Simulation summary

Ni3As [I-4, no. 82] | r²SCAN | absorptive part of the interband relative permittivity at 3 eV 11 | absorptive part of the interband relative permittivity at 5 eV 6.9
Cs2Pr2PaSe6 [C2/m, no. 12] | r2SCAN+rVV10 | formation energy per atom -1.9 eV/atom
PbAl2Sb2O7 [R32, no. 155] | r²SCAN | calculated minimum direct energy gap 3.89 eV | calculated Eg (with SOC) 3.11 eV
tin(IV) fluoride [I41/amd, no. 141] | r²SCAN | ΔE(VB1–VB2) 0.00 eV
scheelite-type RbTcO4 [I41/a] | r²SCAN | nearest-neighbour bond length d(Tc–O) 1.71 Å | nearest-neighbour bond length d(Rb–O) 2.92 Å
CsNdS2 [P63/mmc] | r2SCAN+rVV10 | absolute value of the nuclear quadrupole coupling constant of sulfur 0.027 MHz | highest zero-field quadrupole resonance frequency of the S nuclei 0.014 MHz
hafnium oxide [Pbcn, no. 60] | r²SCAN | E_above_hull 42 meV per atom | crystal binding energy relative to isolated atoms 7.77 eV/atom | ρ_calc 9.34 g/cm³ | formation enthalpy with spin-orbit coupling -3.755 eV/atom; vs measured: HfO2 (P21/c): formation enthalpy -1145 kJ/mol (298 K, Barin thermochemical tables); HfO2 (phase not stated): cohesive energy 7.815 eV per atom (heats of formation), density 10.2 g/cm³
ilmenite-type sodium niobate [R-3, no. 148] | r²SCAN | effective mass of electrons in the (001) plane 1.6 m0 | c-axis electron effective mass 17 m0